A neutral Pd vacancy (next to 3 Ag and 9 Pd) in Pd4Ag (R-3m) (35-atom cell) was studied in DFT (PBEsol), where its density of states within about 0.4 eV of the Fermi level equals 1.387 states/eV per atom.

Within DFT (PBEsol), Hf substituting for Ta (site 2 of 3) in TiTa3Mo4 (P4/mmm) (1 in 12) is found to have a density of states within about 0.4 eV of the Fermi level of 1.032 states/eV per atom.

Within r2SCAN+SOC, a neutral Ti vacancy (site 2 of 5) in Ti7WCu8 (Amm2) (32-atom cell) is found to have a density of states within about 0.4 eV of the Fermi level of 0.727 states/eV per atom.

Within r2SCAN+SOC, orthorhombic PtPd4Cu3 (No. 51) is found to have a density of states within about 0.4 eV of the Fermi level of 0.835 states/eV per atom.

A Mg-on-Ti substitution in hexagonal ZrTi6Sb6 (No. 191) (1 in 12) was studied in BEEF-vdW, where its density of states within about 0.4 eV of the Fermi level equals 0.600 states/eV per atom.

tetragonal Sr3Cu2O7 (No. 139) was studied in r2SCAN meta-GGA, where its density of states within about 0.4 eV of the Fermi level equals 0.485 states/eV per atom.

A Pt-on-Ta substitution in rhombohedral TaS2 (No. 166) (25% Pt) was studied in DFT-LDA, where its density of states within about 0.4 eV of the Fermi level equals 0.391 states/eV per atom.

An Al-on-Ni substitution (site 2 of 3) in orthorhombic Y2Ni4ZnGe3 (No. 21) (1 in 12) was studied in DFT (PBEsol), where its density of states within about 0.4 eV of the Fermi level equals 0.571 states/eV per atom.

hexagonal Mn3Sn (No. 194) was studied in r2SCAN meta-GGA, where its density of states within about 0.4 eV of the Fermi level equals 0.952 states/eV per atom, its spin polarisation near the Fermi level equals -13.99 % and its largest spin moment on one atom equals 2.779 μB. Experimentally, it has an ordered moment of 3 μB (for Mn, by neutron diffraction).

Within HSE12s, an Au-on-Pt substitution in hexagonal Ru4Pt (No. 194) (25% Au) is found to have a density of states within about 0.4 eV of the Fermi level of 0.738 states/eV per atom.

Within DFT (PBEsol), Zr2Rh2Au (P4/mbm) is found to have a density of states within about 0.4 eV of the Fermi level of 0.689 states/eV per atom.

Within HSE06 hybrid DFT, a Be-on-Pd substitution (next to 2 Pd and 8 Ti) in tetragonal Ti3Pd5 (No. 123) (20% Be) is found to have a density of states within about 0.4 eV of the Fermi level of 0.368 states/eV per atom.

C substituting for B in YNi3AuB (P-31m) (1 in 6) was studied in SCAN+rVV10, where its density of states within about 0.4 eV of the Fermi level equals 0.441 states/eV per atom.

cubic TiCoPdGa (No. 216) was studied in r2SCAN+rVV10, where its density of states within about 0.4 eV of the Fermi level equals 0.356 states/eV per atom, its spin polarisation near the Fermi level equals 33.84 % and its largest spin moment on one atom equals 1.638 μB.

Within HSE06 hybrid DFT, orthorhombic ordered Cu2Zn0.5Cd0.5AlTe4 (No. 38) is found to have a density of states within about 0.4 eV of the Fermi level of 0.338 states/eV per atom.

Within DFT (PBEsol), Hg substituting for Zn in Sr5Mg4Zn (P4/mmm) (1 in 4) is found to have a density of states within about 0.4 eV of the Fermi level of 0.842 states/eV per atom.

Neutral antisite P on the Te sublattice (site 2 of 2) in monoclinic La4SnPTe2 (No. 10) (32-atom cell) was studied in r2SCAN+SOC, where its density of states within about 0.4 eV of the Fermi level equals 0.320 states/eV per atom.

Within DFT (PBEsol), neutral antisite Bi on the Te sublattice in trigonal La3Bi2Te (No. 164) (24-atom cell) is found to have a density of states within about 0.4 eV of the Fermi level of 0.353 states/eV per atom.

Within r2SCAN meta-GGA, a neutral N vacancy (site 1 of 3) in Zr5TiN6 (P-3m1) (36-atom cell) is found to have a density of states within about 0.4 eV of the Fermi level of 0.354 states/eV per atom.

Within HSE06 hybrid DFT, an Ir-on-Ni substitution (site 2 of 7) in monoclinic PdNi7Ge4 (No. 6) (1 in 14) is found to have a density of states within about 0.4 eV of the Fermi level of 0.263 states/eV per atom.

tetragonal HfCo2B2 (No. 139) was studied in HSE06 hybrid DFT, where its density of states within about 0.4 eV of the Fermi level equals 0.235 states/eV per atom.

Within HSE06 hybrid DFT, a Hf-on-Zr substitution (6-fold site) in hexagonal Zr3AlN2 (No. 194) (1 in 24) is found to have a density of states within about 0.4 eV of the Fermi level of 0.336 states/eV per atom.

Within HSE12s, neutral antisite Ca on the Pt sublattice (13-fold site) in monoclinic Ba2CaPt7B2 (No. 12) (36-atom cell) is found to have a density of states within about 0.4 eV of the Fermi level of 0.238 states/eV per atom.

monoclinic Sc2Ir3Rh3B4 (No. 10) was studied in DFT (PBEsol), where its density of states within about 0.4 eV of the Fermi level equals 0.421 states/eV per atom.

A neutral Kr interstitial in Sr2Rh4CuSb3 (P-4m2) (30-atom cell) was studied in HISS, where its density of states within about 0.4 eV of the Fermi level equals 0.454 states/eV per atom.

monoclinic Ta4SbS7 (No. 12) (close pair) was studied in HSE06+D3(BJ), where its density of states within about 0.4 eV of the Fermi level equals 0.383 states/eV per atom.

tetragonal ZrTiPd (No. 123) was studied in r2SCAN meta-GGA, where its density of states within about 0.4 eV of the Fermi level equals 0.716 states/eV per atom.

tetragonal BaAgGa3 (No. 107) was studied in DFT (PBEsol), where its density of states within about 0.4 eV of the Fermi level equals 0.439 states/eV per atom.

A neutral vacant Cu site (next to 4 Al and 8 Pt) in tetragonal RuPt4Cu2Al (No. 123) (32-atom cell) was studied in r2SCAN+D3(BJ), where its density of states within about 0.4 eV of the Fermi level equals 0.848 states/eV per atom.

A Sb-on-Al substitution (site 1 of 3) in h-TiAl2 (1 in 24) was studied in HSE12s, where its density of states within about 0.4 eV of the Fermi level equals 0.337 states/eV per atom.

A neutral vacant La site (site 2 of 3) in monoclinic La4Sb3O4 (No. 5) (33-atom cell) was studied in r2SCAN meta-GGA, where its density of states within about 0.4 eV of the Fermi level equals 0.268 states/eV per atom.

Within HSE06 hybrid DFT, a Cd-on-Ir substitution in rutile-type IrO2 (1 in 8) is found to have a density of states within about 0.4 eV of the Fermi level of 0.321 states/eV per atom.